First-principles data

PET-OMat-S (machine-learned potential) predicts that Y4ZnPdAu2Al8 (space group Cm) (+1.5% [001] uniaxial strain) has a V/N of 19.5 Å3/atom.
r²SCAN+D3(BJ) predicts that ZrPtS4 (space group P2/c) has an energy difference ΔE with respect to the P2/m ordered configuration of -12.61 meV per atom.
DFT (r2SCAN) predicts that MnIn2SnO6 (space group R3) (biaxially strained by +1.5% in the (10-10) plane) has a magnetic moment per atom of 0.50 μ_B/atom.
DFT (r2SCAN) predicts that niobium diarsenide (space group C2/m) (initialized in the C2 phase) has a D_calc of 7.387 g/cc, an average nearest-neighbor distance of 2.609 Å, an a of 9.371 Å, a unit-cell parameter b of 3.415 Å, a unit-cell edge length c of 7.836 Å and a conventional unit cell angle β of 119.5 °. As measured, NbAs2 (C2/m) has a density of 7.41 g/cm³ (monoclinic) and a = 9.356, b = 3.383, c = 7.797 Å (powder X-ray diffraction, on the paper's own axes).
DFT (PBEsol) predicts that orthorhombic sodium tetrafluoroborate (-1.2% [001] uniaxial strain) has a first-shell Na bond distance (max.) of 2.576 Å and a mean lateral strain ε_lat of 0.198 %.
DFT (PBEsol) gives WTiO4 (space group I41md) (+2.4% biaxial strain in the (001) plane, other dimensions held) (remark: doubtful: the average over energy may be far from the value at the Fermi level itself, and can even change the other way) a near-Fermi-level density of states (DOS, window half-width ≈ 0.4 eV) of 0.522 states/eV per atom.
hybrid DFT (HSE06) gives ScSi (space group Pnma) a V/N of 17.9 Å3/atom.
MS1 predicts that Sc2Bi2TeSe (space group P4mm) (biaxially strained by -1% in the (100) plane) has a near-Fermi-level density of states (DOS, window half-width ≈ 0.2 eV) of 0.159 states/eV per atom.
DFT (PBEsol) predicts that Pb2Ti4O9F2 (space group C2/m) (+2% biaxial (010) strain at constant perpendicular cell length) has a CBM effective mass of 1.51 m_e.
DFT (PBEsol) predicts that pyrochlore Y2Mo2O7 has a near-Fermi-level density of states (DOS, window half-width ≈ 0.4 eV) of 0.309 states/eV per atom, a spin polarization near the Fermi level of 80.41 % and a largest on-site spin moment of 1.685 μ_B.
DFT (PBEsol) predicts that CoRu2Sb (space group Fm-3m) (remark: without LO-TO splitting) has a highest-frequency Γ mode without LO–TO splitting of 217 cm-1.
DFT (r2SCAN) predicts that Zn3SSeTe (space group Imm2) has a first-shell Se bond distance (max.) of 2.464 Å.
DFT (PBEsol) predicts that Ti3Fe4Ga (space group P4/mmm) has a lowest zone-center optical phonon frequency (negative if imaginary) of 95.05 cm-1, an optical reflectivity at a wavelength of 589 nm of 60.97 % and an index of refraction n for 193 nm light of 1.036.
hybrid DFT (HSE06) predicts that RuPt6Ag3 (space group P3m1) has a computed Eg of 0.00 eV.
DFT (r2SCAN) gives Sc2IrNi2Pt (space group C2/c) a computed Eg of 0.00 eV.
DFT (r2SCAN) predicts that Cs3PSeS2 (space group Cm) (Cm order with 67% unlike pairs) has an a of 7.881 Å, a unit-cell parameter b of 11.04 Å, a unit-cell edge length c of 6.859 Å, a D_calc of 3.795 g/cc and an average nearest-neighbor distance of 2.738 Å.